Compound	Symmetry	Case	Theory	Remark	Result	observed
B2 RuAl	Pm-3m	+1.2% biaxial strain in the (001) plane	GGA-PBEsol	-	lowest optical phonon at the zone centre (negative if imaginary) 311.3 cm⁻¹	-
ordered Sn0.75Si0.25C	No. 215	-	GGA-PBE	-	hole mass (harmonic mean over directions) 0.505 m_e	-
CaMg2Bi2	P-3m1	-0.5% biaxial strain in the (0001) plane	r²SCAN	doubtful	mean electron effective mass 0.30 electron masses	-
Sc2In2GaN5	R3m	-	GGA-PBEsol	-	volume 11.4 Å³ per atom	-
PbSiAs2	P3m1	-	GGA-PBEsol	-	density 6.012 g/cm³; mean distance to the nearest neighbour 2.530 Å; lattice constant a 4.366 Å; lattice constant c 6.443 Å; mean distance from the As site to its 8 nearest neighbours 3.076 Å	-
Ruddlesden-Popper strontium orthotitanate	No. 139	8 GPa	r²SCAN	-	volume 13.0 Å³ per atom	Sr2TiO4 (I4/mmm) at ambient pressure: volume 13.58 Å³/atom (diffraction)
In2NAs	No. 115	-	PBE+D3(BJ)	-	density of states within about 0.2 eV of the Fermi level 0.141 states/eV per atom	-
HfCrN2	No. 187	-	SevenNet-l3i5 (machine-learned potential)	without LO-TO splitting	highest zone-center phonon frequency 657 cm⁻¹	-
ordered Mg0.75Hg0.25O	No. 65	biaxially strained by -1.5% in the (100) plane	GGA-PBE	-	energy relative to the unstrained cell 4.117 meV/atom; mean in-plane stress, positive in tension -3.821 GPa	-
In2GaB2Sb5	No. 44	-	MACE-MPA-0 (machine-learned potential)	-	elastic Debye temperature 208.7 K	-
In6P5As	Cm	-	PET-OMAD-S (machine-learned potential)	without LO-TO splitting	highest zone-center phonon frequency 329 cm⁻¹	-
LuScTa2O8	No. 3	-	GGA-PBE	-	lattice constant a 4.919 Å; lattice constant b 5.776 Å; lattice constant c 5.203 Å; density 7.979 g/cm³; mean distance to the nearest neighbour 1.976 Å; β of the conventional cell 92.14 °	-
BiSbS3	No. 160	-	PBE+D3(BJ)	-	volume 24.5 Å³ per atom	-
TaW3Ag	Cm	+1% uniaxial strain along [001]	PET-OMAD-S (machine-learned potential)	-	volume 16.2 Å³ per atom	-
B2NP	P-6m2	-	PBE+D3	-	volume 12.6 Å³ per atom	-
Ba2H6CoO6	P21/c	-	GGA-PBE	-	volume 11.0 Å³ per atom	volume 10.73 Å³/atom (298 K, diffraction)
ScTeCl	-	atomically thin sheet	GGA-PBEsol	without LO-TO splitting	highest zone-center phonon frequency 454 cm⁻¹	-
NbMoN2	No. 164	-	DFT-LDA	-	density of states within about 0.2 eV of the Fermi level 0.402 states/eV per atom; mean Fermi velocity 5.982 10⁵ m/s	-
ordered Ge0.5Si0.5S2	No. 82	uniaxial [001] strain of -1.5%	mBJ	-	theoretical smallest direct gap 3.353 eV	-
CdVO3	No. 63	starting from the Cmcm structure	r²SCAN	-	net magnetic moment 0.20 μB per atom	CdVO3 (Pnma): net moment 0.2 μB/atom (roughly, at 2 K, by SQUID magnetometry, on a polycrystal)
KNbO3	Pm-3m	+1.5% biaxial strain in the (001) plane	GGA-PBEsol	-	density 4.605 g/cm³; mean distance to the nearest neighbour 2.169 Å; shortest distance from K to its first shell of neighbours 2.832 Å; longest distance from K to its first shell of neighbours 2.861 Å; strain normal to the (001) plane -0.531 %	unstrained KNbO3 (cubic perovskite, Pm-3m): density 4.634 g/cm³ (calculated from crystal structure)
InGaPBi	No. 25	-	revTPSS	-	density of states within about 0.2 eV of the Fermi level 0.137 states/eV per atom	-
ordered WS0.25Se1.75	No. 156	-	DFT-LDA	doubtful: it includes the strain energy of another functional's geometry	formation energy -0.65 eV per atom	-
sapphire (alumina)	-	2 GPa	GGA-PBEsol	-	volume 8.5 Å³ per atom	Al2O3 (R-3c) at ambient pressure: volume 8.47 Å³/atom (300 K, diffraction)